When the (10-11) surface of Ir3Co2 in R-3m (6.9 Å film) is calculated with r²SCAN, the density of states N(E) averaged over approximately EF ± 0.2 eV is 1.121 states/eV per atom, the spin polarization around the Fermi energy is -27.43 % and the largest atomic spin magnetic moment is 2.208 Bohr magnetons.
When ScPd2Ga (11-20) in P63/mmc, No. 194 (slab thickness = 10.6 Å) is calculated with HSE06, the density of states N(E) averaged over approximately EF ± 0.2 eV is 0.444 states/eV per atom.
We ran optPBE-vdW on TaNb2W2Mo in Cmmm and found that its density of states N(E) averaged over approximately EF ± 0.2 eV is 0.688 states/eV per atom.
We ran r2SCAN+SOC on Ta3Mo (100) in I4/mmm, No. 139 (slab thickness = 6.9 Å) (remark: doubtful) and found that its density of states N(E) averaged over approximately EF ± 0.2 eV is 1.169 states/eV per atom.
We ran PBEsol on Nb2Mo3Si10 (010) in Fmmm, No. 69 (slab thickness = 8.0 Å) and found that its density of states N(E) averaged over approximately EF ± 0.2 eV is 0.520 states/eV per atom.
We ran r²SCAN on a (110) surface slab of PdSn (thickness ≈ 10 Å, Pb substituted for the outermost Sn) and found that its density of states N(E) averaged over approximately EF ± 0.2 eV is 0.348 states/eV per atom.
When TaNbIn (100) in I4mm, No. 107 (slab thickness = 8.7 Å) is calculated with PBEsol, the density of states N(E) averaged over approximately EF ± 0.2 eV is 1.135 states/eV per atom.
We ran PBEsol on La5Ir2 (001) in C2/c, No. 15 (slab thickness = 7.3 Å) and found that its density of states N(E) averaged over approximately EF ± 0.2 eV is 1.065 states/eV per atom.
We ran r2SCAN+SOC on Ta4W (100) in I4/m, No. 87 (slab thickness = 10.9 Å) and found that its density of states N(E) averaged over approximately EF ± 0.2 eV is 0.992 states/eV per atom.
When Cu4ZnAl (010) in C2/m, No. 12 (slab thickness = 3.5 Å) is calculated with r2SCAN+D3(BJ) (remark: doubtful), the density of states N(E) averaged over approximately EF ± 0.2 eV is 0.498 states/eV per atom.
When NbMoRuC (11-20) in P-6m2, No. 187 (slab thickness = 6.0 Å) is calculated with vdW-DF3-opt1, the density of states N(E) averaged over approximately EF ± 0.2 eV is 0.774 states/eV per atom.
When Ca3Ag2Zn (100) in Cmmm, No. 65 (slab thickness = 10.2 Å) is calculated with rev-vdW-DF2 (remark: doubtful), the density of states N(E) averaged over approximately EF ± 0.2 eV is 0.818 states/eV per atom.
When Co2AuCuSn4 in P-3m1, No. 164 is calculated with HSE06, the density of states N(E) averaged over approximately EF ± 0.2 eV is 0.427 states/eV per atom.
When Ti4Ta4W3 (110) in C2/m, No. 12 (slab thickness = 8.9 Å) is calculated with PBEsol, the density of states N(E) averaged over approximately EF ± 0.2 eV is 1.287 states/eV per atom.
We ran LDA on AgCuNiSn (010) in P21/m, No. 11 (slab thickness = 4.3 Å) and found that its density of states N(E) averaged over approximately EF ± 0.2 eV is 0.617 states/eV per atom.
When SrRhBi (010) in P21/m, No. 11 (slab thickness = 4.5 Å) is calculated with PBEsol, the density of states N(E) averaged over approximately EF ± 0.2 eV is 0.944 states/eV per atom.
When PrAgSb2 in P4/nmm, No. 129 is calculated with PBEsol, the density of states N(E) averaged over approximately EF ± 0.2 eV is 2.099 states/eV per atom, the spin polarization around the Fermi energy is 86.37 % and the largest atomic spin magnetic moment is 1.971 Bohr magnetons. When PrAgSb2 (P4/nmm) is measured, the ordered moment is 2.95 μB (for Pr, give or take 0.1, at 1.4 K, by neutron diffraction, on a powder).
When DyCu2Si2 (100) in I4/mmm, No. 139 (slab thickness = 5.9 Å) is calculated with PBEsol (remark: doubtful), the density of states N(E) averaged over approximately EF ± 0.2 eV is 1.701 states/eV per atom.
We ran HISS on the (10-11) surface of Co2ZnSn4 in R-3m (10.8 Å film) and found that its density of states N(E) averaged over approximately EF ± 0.2 eV is 0.362 states/eV per atom.
When Ti2TaRu3 in Cmmm, No. 65 is calculated with PBEsol, the density of states N(E) averaged over approximately EF ± 0.2 eV is 0.640 states/eV per atom.
When Ta3TiC3Si in Cm, No. 8 is calculated with WC, the density of states N(E) averaged over approximately EF ± 0.2 eV is 0.340 states/eV per atom.
We ran LDA on TaRu2Fe (110) in Fm-3m, No. 225 (slab thickness = 4.3 Å) and found that its density of states N(E) averaged over approximately EF ± 0.2 eV is 1.099 states/eV per atom, its spin polarization around the Fermi energy is 2.61 % and its largest atomic spin magnetic moment is 2.893 Bohr magnetons.
We ran HSE06 on Ti2V3Si4 (010) in P21/c, No. 14 (slab thickness = 12.8 Å) and found that its density of states N(E) averaged over approximately EF ± 0.2 eV is 0.341 states/eV per atom.
When NpSe in Fm-3m is calculated with PBEsol, the density of states N(E) averaged over approximately EF ± 0.2 eV is 3.543 states/eV per atom, the mean carrier speed at the Fermi energy is 1.011 10⁵ m/s, the spin polarization around the Fermi energy is 84.53 % and the largest atomic spin magnetic moment is 3.595 Bohr magnetons. As measured, it has an ordered moment of 1.3 μB (for Np).
We ran r²SCAN on HfV2Ga4 (101) in I4/mmm, No. 139 (slab thickness = 12.0 Å) and found that its density of states N(E) averaged over approximately EF ± 0.2 eV is 0.573 states/eV per atom.
When Zr2NbRh (110) in P4/mmm, No. 123 (slab thickness = 11.6 Å) is calculated with OFR2, the density of states N(E) averaged over approximately EF ± 0.2 eV is 1.184 states/eV per atom.
When AlB2-type TaB2 (10-11) in P6/mmm, No. 191 (slab thickness = 8.3 Å) is calculated with PBEsol, the density of states N(E) averaged over approximately EF ± 0.2 eV is 0.226 states/eV per atom.
When Ti2RuRh in Fm-3m is calculated with vdW-DF3-opt1, the density of states N(E) averaged over approximately EF ± 0.2 eV is 0.949 states/eV per atom and the mean carrier speed at the Fermi energy is 3.196 10⁵ m/s.
We ran r²SCAN on Zr2W2C3 in R-3m and found that its density of states N(E) averaged over approximately EF ± 0.2 eV is 0.345 states/eV per atom.
When MgIn2 (10-10) in P-62m, No. 189 (slab thickness = 4.8 Å) is calculated with LDA (remark: doubtful), the density of states N(E) averaged over approximately EF ± 0.2 eV is 0.533 states/eV per atom.
When CaZn3Ge2 (100) in C2/m, No. 12 (slab thickness = 21.5 Å) is calculated with LDA, the density of states N(E) averaged over approximately EF ± 0.2 eV is 0.277 states/eV per atom.
We ran mBEEF on a (110) surface slab of MgSc2Ir (≈9-Å-thick layer, indices in the ordered crystal's lattice basis) and found that its density of states N(E) averaged over approximately EF ± 0.2 eV is 0.747 states/eV per atom.